Crystal & Symmetry & Case & expt. & Method & Remark & Result \\
\hline
Ga3 O7 P1 & R3m & neutral vacant O site (VO) (2-fold site), vs. pure elements, 33 atoms/cell & - & SevenNet-l3i5 (machine-learned potential) & - & formation enthalpy 4.3 eV \\
Pb5 S1 Se2 Te2 & R3m & (11-20) face, d_slab = 8.8 Å & - & PBEsol & - & electron affinity 3.8 eV \\
MoP₄ (molybdenum tetraphosphide) & C2/c & - & - & SevenNet-l3i5 (machine-learned potential) & - & formation enthalpy -0.4 eV/atom \\
Cu2Sb-type MnAlGe & P4/nmm & (001) surface, 17.5 Å film & - & r²SCAN & - & net spin moment 0.9 Bohr magnetons per atom \\
As1 Ga2 In1 Sb2 & I-4m2 & Hf on the In site (HfIn), 1 out of 5 & - & rSCAN & doubtful: it includes the strain energy of another functional's geometry & ΔE_sub 1.0 eV \\
IrO₂ (iridium oxide) & P4₂/mnm & neutral O self-interstitial (Oᵢ), 24-atom supercell, O-rich conditions & - & PBE & doubtful: it includes the strain energy of another functional's geometry & formation enthalpy 4.1 eV \\
monoclinic HfO2 & P21/c & (010) surface, 5.2 Å film & bulk HfO2 (monoclinic, P21/c): smallest direct gap 5.61 eV (powder, 300 K, diffuse reflectance) & HSE06@PBE & - & calculated direct band gap 3.431 eV \\
TaTiHf4Nb2Si8 & Cmmm & - & - & r²SCAN & - & average nearest-neighbor distance around Ta (CN = 4) 2.608 angstrom \\
Co1 Ni2 Si6 & Immm & (100) face, d_slab = 7.6 Å & - & LDA & - & work function Φ 5.1 eV \\
CuPt-ordered InAlP₂ & R3m & neutral vacant P site (VP) (next to 3 Al and 1 In), supercell of 28 atoms & - & BLYP & - & total spin magnetic moment of the cell 1 Bohr magnetons; largest on-site spin moment 0.151 Bohr magnetons \\
Mo1 Re1 S4 & - & atomically thin sheet & - & r²SCAN & - & work function Φ 4.6 eV \\
Hf1 Li7 Na1 O6 & P1 & - & - & PBE & - & effective mass of electrons 0.58 m_e \\
MnP-type chromium phosphide & - & (001) face, d_slab = 11.9 Å & - & r²SCAN & - & electronic DOS in a window of about ±0.2 eV centered on the Fermi energy 0.514 states/eV per atom; degree of spin polarisation around E_F 16.52 %; largest on-site spin moment 2.519 Bohr magnetons \\
Al1 Cu1 Ta2 & Pmmm & - & - & PET-OMAD-S (machine-learned potential) & without LO-TO splitting & highest-frequency Γ mode without LO–TO splitting 341 cm^-1 \\
C4 Si3 Sn1 & R3m & neutral O interstitial defect (Oᵢ), vs. pure elements, 32 atoms/cell & - & SevenNet-0 (machine-learned potential) & - & formation enthalpy -0.5 eV \\
quartz (silica) & P3₂21 & (0001) face, d_slab = 5.4 Å & bulk SiO2 (quartz, P3121): band gap 9.0 eV (approximate) & PW91 & - & calculated band gap 3.7 eV \\
C4 Hf1 Nb2 V1 & R3m & (11-20) face, d_slab = 4.7 Å & - & PBE & - & work function Φ 3.9 eV \\
Na1 P1 Sn1 & P6₃mc & (11-20) face, d_slab = 5.9 Å & - & r²SCAN & - & ⟨d_NN⟩ 2.633 angstrom; distance between the top and bottom atomic planes of the slab 4.365 angstrom; shortest interatomic distance 2.441 angstrom \\
Ag3 Au1 & P6₃/mmc & (0001) face, d_slab = 4.7 Å & - & RPBE & doubtful & electronic DOS in a window of about ±0.2 eV centered on the Fermi energy 0.262 states/eV per atom \\
RhCo4 & Immm & - & - & r2SCAN+rVV10 & - & electronic DOS in a window of about ±0.4 eV centered on the Fermi energy 0.834 states/eV per atom; degree of spin polarisation around E_F -62.61 %; largest on-site spin moment 1.963 Bohr magnetons \\
2H-silicon carbide & - & - & SiC (β, cubic, F-43m): formation enthalpy -65 kJ/mol (298 K) & r2SCAN+D4 & doubtful: it includes the strain energy of another functional's geometry & formation enthalpy -0.4 eV/atom \\
Ge2 O6 Ti1 & C2/c & (001) face, d_slab = 5.2 Å & - & PET-OMat-S (machine-learned potential) & - & surface energy per unit area 1.0 J/m^2 \\
Ge1 O4 Si1 & P-42₁m & - & - & HSE06@PBE & - & calculated band gap 5.0 eV \\
TiAl3 & C2/m & Ta substituting for Ti, 1 in 8 & - & MACE-MPA-0 (machine-learned potential) & - & ΔE_sub 0.5 eV \\